DFT (PBEsol) predicts that FeNiB (Ima2) has a volume of 8.7 Å3/atom.

DFT-LDA gives Na3LiZn2S4 (Imm2) (at 20 GPa) a volume of 14.2 Å3/atom.

DFT-LDA predicts that Tl5Sb4Bi (I-4m2) has a volume of 36.9 Å3/atom.

DFT (PBE) predicts that TbNi5Sn (P63/mmc) has a volume of 14.3 Å3/atom.

DFT (r2SCAN) predicts that Sn5Se2Te3 (R-3m) has a volume of 30.2 Å3/atom.

AM05 predicts that layered hexagonal AlN (P63/mmc) (started as P63/mmc) has a volume of 9.8 Å3/atom. In the lab, AlN (P63mc) shows a volume of 10.43 Å³/atom (diffraction).

SevenNet-l3i5+D3(BJ) (machine-learned potential) gives Ga4TeSe2S (P3m1) (+0.5% uniaxial deformation along [11-20]) a volume of 25.5 Å3/atom.

PET-OMAD-S+D3(BJ) (machine-learned potential) gives MgCdSn2O6 (R3) a volume of 11.9 Å3/atom.

DFT (PBEsol) predicts that Bi4AsO4I (C2/m) has a volume of 19.5 Å3/atom.

DFT (PBEsol) predicts that NiAl2B6 (C2/m) has a volume of 8.2 Å3/atom.

DFT (PBEsol) gives Ge2N2O (Cmc21) (+3% uniaxial deformation along [010]) a volume of 14.3 Å3/atom. Experiment gives unstrained Ge2N2O (Cmc21) a volume of 13.68 Å³/atom (diffraction).

DFT (PBEsol) gives InGa2AlS6 (R3) a volume of 18.7 Å3/atom.